First-principles data

With r2SCAN+SOC, we obtain for tetragonal CsCdP (P4/nmm, no. 129) a calculated direct gap Eg,dir of 0.731 eV.

Calculations on monoclinic Ru4Al7In5 (Cm, no. 8) with PET-OMAD-S (machine-learned potential) yield a V/N of 18.9 Å3/atom.

Calculations on rhombohedral Pd2CuSn4 (R-3m, no. 166) (pressurized to 3 GPa) with HISS yield a calculated energy gap of 0.00 eV.

Calculations on monoclinic Sr4YSc7O16 (Pm, no. 6) (pressurized to 2 GPa) with PBEsol yield a total (electronic + ionic) dielectric constant of 19.5.

With r²SCAN, we obtain for Pt3Se4S4 (R3) (remark: doubtful: the cell and its end members may not have kept one structure) an alloy formation enthalpy from the R-3 parent compounds Pt3Se8 and Pt3S8 of 25.25 meV per atom.

With r2SCAN+D3(BJ), we obtain for rhombohedral gallium monosulfide (R-3m, no. 166) (shear strain of +3.38% between the [1-100] and [0001] directions) an E(ε) − E(0) of 0.821 meV per atom and a σ_shear of 0.303 GPa.

Calculations on SrMg2AsP (P-3m1) (2 + 2 superlattice) with r²SCAN yield a ρ_calc of 3.340 g cm⁻³, a mean NN distance of 2.739 Å, a lattice constant a of 4.353 Å, a cell parameter along the c axis of 14.67 Å, an average nearest-neighbor distance around As (CN = 4) of 2.660 Å and an average nearest-neighbor distance around P (CN = 4) of 2.624 Å.

With HSE06, we obtain for tetragonal SrMgAu2 (P4/mmm, no. 123) (lattice parameters set to CaMgAu2 values) a DOS near EF (about ±0.2 eV) of 0.385 states/eV per atom.

Calculations on tetragonal IrCuGa4 (P4/mmm, no. 123) with HSE06 yield a softest optical mode frequency at q = 0 (negative if unstable) of 83.53 cm-1.

With RS-DDH, we obtain for wurtzite CdS (P63mc) (+2% uniaxial strain along [11-20]) a calculated direct gap Eg,dir of 2.235 eV. As measured, unstrained CdS (P63mc) has a band gap of 2.42 eV.

Calculations on CoAg3C6As6 (P-31m) with PBEsol (remark: doubtful) yield a ⟨ε∞⟩ of 11.93 and an orientationally averaged refractive index in the long-wavelength limit of 3.455.

With optPBE-vdW, we obtain for BC8 elemental silicon (+1.5% biaxial strain parallel to (110)) (remark: doubtful: differences from other cells or methods may come from unequal k-meshes, smearings or other settings; without LO-TO splitting) a highest Γ-point phonon frequency of 426 cm-1. Measurements on unstrained Si (Fd-3m) find a highest zone-centre phonon of 523 cm⁻¹ (298 K, Raman scattering).